Calculations on Ba₂CaB₂Se₅S (space group P1) with M08-SO yield a calculated bandgap of 4.4 eV.
With LDA, we obtain for Ba₂BiSbO₆ (space group C2/m) a calculated bandgap of 1.6 eV.
With GGA-PBEsol, we obtain for the (100) surface of LiSrBi (space group Pnma) (16.2 Å film) (remark: doubtful: the cells may differ in a second way, such as a distortion that only some of them made, so their differences needn't come from the stated change) a calculated bandgap of 0.4 eV.
With r²SCAN, we obtain for a (100) film of SrCu2As2 (about 11 Å thick (on the ordered crystal's own axes), with Pd for the outermost Cu) a calculated bandgap of 0.0 eV.
With LDA, we obtain for Tl₂CdGeS₄ (space group I4̄2m) a calculated bandgap of 0.8 eV.
With LDA, we obtain for Y5CuTe4 (space group I4/m) a calculated bandgap of 0.0 eV.
Calculations on the (110) surface of YTaN2O (space group Pmc21) (9.0 Å film) with HISS yield a calculated bandgap of 3.3 eV. In the lab, bulk YTaN2O (alloy, Pnma) shows a band gap of 2.1 eV (diffuse reflectance).
Calculations on Y₆SbTe₃S₂ (010) (space group C2/m) (6.2 Å thick layer) with GGA-PBEsol yield a calculated bandgap of 0.0 eV.
Calculations on a (001) surface slab of Au₃Ag₄ (ca. 12 Å thick, outermost silver exchanged for mercury) with r²SCAN yield a calculated bandgap of 0.0 eV.
With GGA-PBEsol, we obtain for ZrAgGe₂ (space group P4/nmm) a calculated bandgap of 0.0 eV.
Calculations on Ti₅Te (100) (space group Cmmm) (8.1 Å thick layer) with HSE yield a calculated bandgap of 0.0 eV.
Calculations on LaIn₃Bi₂ (001) (space group C2/c) (4.6 Å thick layer) with optPBE-vdW (remark: doubtful: the gap is so narrow that the bands may be crossed or inverted) yield a calculated bandgap of 0.1 eV.
Calculations on the (100) surface of K2LiScCl6 (space group I4/m) (10.3 Å film) with HSE yield a calculated bandgap of 4.9 eV.
Calculations on an isolated sheet of InSbO₃ (space group R3̄) (3-layer) with HSE06+D3(BJ) yield a calculated bandgap of 4.3 eV.
With HSE, we obtain for ScAuZnAl (space group F-43m) a calculated bandgap of 0.0 eV.
Calculations on Fe5Si (space group Cmmm) with HSEsol yield a calculated bandgap of 0.0 eV.
Calculations on MgCoGe (100) (space group P4/nmm) (5.8 Å thick layer) with HSE yield a calculated bandgap of 0.0 eV.
With GGA-PBEsol, we obtain for Pd₃Cu₂ (space group P4/mmm) a calculated bandgap of 0.0 eV.
Calculations on Zr₂NbCN₂ (110) (space group I4/mmm) (9.0 Å thick layer) with HSE yield a calculated bandgap of 0.0 eV.
Calculations on Mg₄PdAl (space group I422) with GGA-PBEsol yield a calculated bandgap of 0.0 eV.
With r²SCAN+rVV10, we obtain for HfSTe (space group P2₁/m) a calculated bandgap of 0.0 eV.
With HISS, we obtain for ZrTiSe2Te2 (space group Pm) a calculated bandgap of 0.0 eV.
Calculations on CsCrSe2 (space group R3m) with r²SCAN+rVV10 yield a calculated bandgap of 1.4 eV.
With HSE, we obtain for Ag₅Cu₃ (space group Pmm2) a calculated bandgap of 0.0 eV.
With HISS, we obtain for Ti6Ta2Mo (space group P-3) a calculated bandgap of 0.0 eV.
With GGA-PBEsol, we obtain for V₅S₄ (101) (space group I4/m) (5.9 Å thick layer) a calculated bandgap of 0.0 eV.
With HSE, we obtain for AuSbTe (110) (space group C2/c) (8.4 Å thick layer) a calculated bandgap of 1.0 eV.
Calculations on Pd₂CuAl (space group I4/mmm) with vdW-DF2 yield a calculated bandgap of 0.0 eV.
With rVV10, we obtain for Au₂Sb (0001) (space group P6₃/mmc) (17.1 Å thick layer) a calculated bandgap of 0.0 eV.
Calculations on SrAu₃Ga (space group P4/nmm) with HSE yield a calculated bandgap of 0.0 eV.
Calculations on the (010) surface of Ga2Ge2O7 (space group C2/m) (4.3 Å film) with HSE yield a calculated bandgap of 3.8 eV.
Calculations on HfTa₅Mo₄ (110) (space group P4/mmm) (6.8 Å thick layer) with HSE12 yield a calculated bandgap of 0.0 eV.